{"compound": "AgCu2Sn", "space_group": "Pmn2_1, No. 31", "method": "PBE", "density of states N(E) averaged over approximately EF ± 0.4 eV [states/eV per atom]": 0.258}
{"compound": "Fe2AlB2", "space_group": "Cmmm, No. 65", "method": "LDA", "net magnetic moment μ [μB/atom]": 0.52, "lab value": "saturation moment per atom = 0.5 μB (orthorhombic AlFe2B2 type, powder, SQUID magnetometry)"}
{"compound": "Bi3Se4", "space_group": "R-3m", "system": "sheet, 1 layer", "method": "PBE+D3(BJ)", "formation energy from the elements [eV per atom]": -0.27}
{"compound": "ZrSe2", "space_group": "Pca2_1, No. 29", "system": "neutral selenium vacancy (V_Se) (3-fold site), 24 atoms per supercell", "method": "PBEsol", "average outward relaxation of the first-neighbor shell around the defect [angstrom]": 0.211, "largest displacement magnitude among host-lattice atoms [angstrom]": 0.338}
{"compound": "HfSnO4", "space_group": "P-3m1, No. 164", "system": "chlorine dopant on an oxygen site (Cl_O) (next to 3 Sn), substitution level 1/16", "method": "PBE+D3(BJ)", "ΔE_sub [eV]": 2.20}
{"compound": "In2Ga4AsSb5", "space_group": "Pm, No. 6", "system": "neutral antimony vacancy (V_Sb) (site 2 of 5), 24-atom cell, chemical potentials of the pure elements", "method": "SevenNet-0 (machine-learned potential)", "defect formation enthalpy ΔHf [eV]": 1.78}
{"compound": "Na3SbS4", "space_group": "I-43m", "system": "(001) surface, 17.8 Å film", "method": "HSE06@PBE", "ionisation energy [eV]": 6.90}
{"compound": "Sr2CuO3", "space_group": "Immm, No. 71", "method": "PBE", "density of states N(E) averaged over approximately EF ± 0.4 eV [states/eV per atom]": 0.132}
{"compound": "alpha-Sn", "system": "(110) surface, 6.9 Å film with H-terminated surfaces", "method": "LDA", "ionisation energy [eV]": 4.63}
{"compound": "NbSe2", "system": "2D form", "method": "PBE", "vacuum work function [eV]": 5.54}
{"compound": "FeNiB2", "space_group": "Pmc2_1, No. 26", "system": "(010) surface, 3.9 Å thick", "method": "LDA", "remark": "doubtful", "vacuum work function [eV]": 5.57}
{"compound": "YCl", "space_group": "R-3m", "system": "sheet, 2 layers", "method": "rev-vdW-DF2", "vacuum work function [eV]": 4.97}
{"compound": "Ta2O5", "space_group": "Pmmn, No. 59", "system": "(010) surface, 13.1 Å thick", "method": "PET-OMAD-S (machine-learned potential)", "remark": "doubtful", "surface energy σ [J m⁻²]": 0.76}
{"compound": "ordered Sn0.75Si0.25O2", "space_group": "P2/m, No. 10", "method": "optB88-vdW", "hole conductivity effective mass (directional harmonic mean) [m_e]": 1.698}
{"compound": "ordered AlP0.25As0.5Sb0.25", "space_group": "P3m1, No. 156", "system": "(11-20) surface, 8.2 Å thick", "method": "PBE0@PBE", "calculated Eg (direct) [eV]": 2.629}
{"compound": "PdNi7Ge4Si4", "space_group": "Pm, No. 6", "system": "neutral palladium-on-germanium antisite (Pd_Ge) (next to 6 Ni and 2 Si), 32 atoms per supercell", "method": "r²SCAN+rVV10+SOC", "density of states N(E) averaged over approximately EF ± 0.4 eV [states/eV per atom]": 0.305}